Calculated properties

[r²SCAN] Nb3Au (Pm-3n): volume = 18 Å³/atom [expt.: volume 17.56 Å³/atom (diffraction)]